First-principles data

Within r²SCAN, at 300 K with vibrations, orthorhombic YThB₅ (yttrium thorium boride) [Pnma, no. 62] is found to have a vibrationally corrected r²SCAN volume at 300 K of 13.11 A^3/atom. rhombohedral ordered CdTe₀.₈S₀.₂ [R3m, no. 160] (carriers: both) was studied in DFT-HSE06, where its min[E_CB2(k) − E_CB1(k)] for k near the CBM (HSE06, up to 5 eV) equals 1.08 eV, its HSE06 hole effective mass along the lightest direction equals 0.24 m0, its HSE06 hole effective mass along the heaviest direction equals 24.96 m0, its assured DOS mass md* for holes from HSE06 equals 0.50 m0, its valence-band Nv*K* at the HSE06 level equals 1.7 and its assured hole Fermi surface complexity factor (HSE06) equals 1.7. Within DFT-r2SCAN, trigonal CO₂Zr₆ [P-31m, no. 162] is found to have a V/N of 16.2 A^3/atom. MgVO3 [P-1] was studied in r²SCAN+U, where its V/N equals 10.0 A^3/atom. As measured, MgVO3 (Cmmm) has a volume of 13.88 Å³/atom (diffraction). Within DFT-r2SCAN, tetragonal Mn₄Al₄Si₃ (manganese aluminum silicide) [I4/mmm, no. 139] is found to have a compression modulus of 155 GPa. Within DFT-r2SCAN, triclinic Ti₃SnO₇ (titanium tin oxide) [P-1, no. 2] is found to have a total magnetic moment per atom of 0.00 μB/atom. trigonal TaV₂Se₆ (tantalum vanadium selenide) [P-31m, no. 162] was studied in r²SCAN+rVV10, where its total magnetic moment per atom equals 0.34 μB/atom. rhombohedral Ti₃Mo₃Ga₂ intermetallic [R32, no. 155] was studied in a learned potential, on a structure that the potential relaxed and DFT didn't, where its volume of the MLFF-optimized structure without DFT optimization equals 15.46 A^3/atom, its MLIP formation energy (MLIP-relaxed structure, no DFT relaxation) equals -0.264 eV per atom and its ML-potential decomposition energy (negative if stable, structure relaxed by the potential and not by DFT) equals 72 meV/atom. Within DFT-HSE06, tetragonal MgBe₂Cl₆ (magnesium beryllium chloride) [I-42d, no. 122] is found to have a calculated minimum direct band gap of 7.44 eV, a ρ_calc of 1.89 g/cm^3 and an energy relative to competing phases of 49 meV/atom. Within DFT-HSE06, triclinic As₆Si₁₂W [P-1, no. 2] is found to have a calculated energy gap of 0.00 eV. tetragonal zinc phosphide(101) surface was studied in DFT-r2SCAN, where its E_vac − E_VBM equals 4.60 eV. Within DFT-HSE06, hexagonal CsSnSb (cesium tin antimonide) [P6₃mc, no. 186] is found to have a calculated energy gap of 0.61 eV. tetragonal AlCuIn₂Li₂Te₆ [I-42d, no. 122] (gap: HSE06, wavelength: 248, thickness: 500) was studied in an independent-particle absorption spectrum (r²SCAN, shifted to HSE06's gap), where its calculated energy of the absorption threshold above the fundamental gap equals 0.07 eV, its RI at 248 nm equals 2.69 and its optical birefringence at 248 nm equals 0.190. orthorhombic CdCuGeO₆Pt [Pmma, no. 51] (temperature: 300) was studied in Boltzmann equation in PET-MAD, on a structure that the potential relaxed and DFT didn't, where its proportion of lattice thermal conductivity due to interband phonon tunnelling at 300 K (Boltzmann transport, machine-learned interatomic potential) equals 3.12 %, its relative weight of the four-phonon channel in the scattering of phonons that carry heat, from MLIP-based Boltzmann transport at 300 K equals 6.4 %, its MLIP-BTE mean free path Λ50 at 50% thermal conductivity accumulation at 300 K equals 50.5 nm, its κL along a at 300 K (MLIP, BTE) equals 11.85 W/(m·K), its bb component of the lattice thermal conductivity tensor at 300 K (BTE with MLIP force constants) equals 18.38 W/(m·K) and its c-axis phonon thermal conductivity κph at T = 300 K (Boltzmann transport equation, MLFF) equals 7.68 W/(m·K). Within DFT-r2SCAN, Fe3GeTe2 [P63/mmc] is found to have a compression modulus of 39 GPa. orthorhombic YPdGe₂ (yttrium palladium germanide) [Cmcm, no. 63] was studied in r²SCAN+rVV10, where its V/N equals 19.1 A^3/atom. tetragonal Nb₃Mo₂Ru₂Ga₂ intermetallic [I4/mmm, no. 139] (spin-orbit: if heavy) was studied in DFT-r2SCAN, where its electrical resistivity of a square nanowire 8 nm wide at 300 K (r2SCAN, with any SOC correction) equals 35.3 μΩ·cm. WO3 [P21/c] was studied in r²SCAN+U, where its V/N equals 13.2 A^3/atom. As measured, WO3 (P4/nmm) has a volume of 13.83 Å³/atom (diffraction). Within HSE06 with independent particles, at long wavelengths, monoclinic At₆Li₃Sm [C2/m, no. 12] (wavelength: 193) is found to have a static refractive index (HSE06, independent-particle approximation) of 2.19 and a long-wavelength birefringence in the independent-particle approximation with HSE06 bands of 0.021. Within DFT-r2SCAN, orthorhombic W₄FeB₄ (tungsten iron boride) [Immm, no. 71] is found to have a V/N of 10.5 A^3/atom. tetragonal As₅BrSr₈ [I-4, no. 82] was studied in HSE06 with spin-orbit coupling where it matters, over all directions, where its CBM effective mass equals 0.24 m0. rhombohedral ordered Sr₀.₅Ca₀.₅SnO₃ [R-3, no. 148] was studied in DFT-r2SCAN, where its total magnetic moment per atom equals 0.00 μB/atom. rhombohedral K₈Bi₃Ta₅O₂₄ (potassium bismuth tantalum oxide) [R3m, no. 160] was studied in DFT-HSE06, where its V/N equals 13.2 A^3/atom. Within DFT-r2SCAN, orthorhombic Ra₈Hg₄Sn₃Bi intermetallic [Pmm2, no. 25] is found to have a V/N of 42.9 A^3/atom. Zr3NiRuRhIn3 [P-6] was studied in r²SCAN with the coupling to phonons, where its linear specific heat coefficient at the r2SCAN level equals 33.51 mJ/(mol K²). Within Boltzmann equation in r²SCAN+rVV10, rhombohedral Bi₂S₂Te [R3m, no. 160] is found to have a proportion of κL due to wave-like phonon tunnelling at 300 K (Boltzmann equation, r2SCAN) of 10.13 %, a κL,max/κL,min at 300 K (r2SCAN, BTE) of 2.56, a lowest principal lattice thermal conductivity at 300 K from the phonon Boltzmann equation with r2SCAN force constants of 0.83 W/(m·K), a mean relative spectral width of the phonon modes at 300 K from Boltzmann transport theory at the r²SCAN level of 4.61 % and an average κL at 300 K (BTE, r2SCAN) of 1.69 W/(m·K). rhombohedral B₄CHf₂Zr [R-3m, no. 166] was studied in DFT-r2SCAN, where its formation energy from the elements equals -1.04 eV per atom. triclinic GeH₂K₂(011) surface [P-1, no. 2] was studied in DFT-r2SCAN, where its vacuum work function equals 2.27 eV. FeSi-type manganese monosilicide was studied in Meep, on r²SCAN, where its contrast of the reticle's dense line/space pattern equals 97.1 % and its mask ΔBF between two pitches equals 5.8 nm. Within r²SCAN+rVV10, monoclinic CdSb₂ (cadmium antimonide) [P2₁/c, no. 14] is found to have a formation energy from the elements of -0.02 eV per atom. Within DFT-r2SCAN, Bi2Ti4O11 [C2/c] is found to have a ρ_calc of 6.24 g/cm^3, an energy relative to competing phases of -5 meV/atom and a cohesive energy Ec of 5.96 eV per atom. Experiment gives it a density of 6.1 g/cm³ (single crystal, pycnometric). rhombohedral Ca₃Bi₂Te₆ (calcium bismuth telluride) [R-3m, no. 166] was studied in strained cells' stresses (r²SCAN+rVV10), where its input longitudinal modulus for the AMSET calculation equals 62 GPa.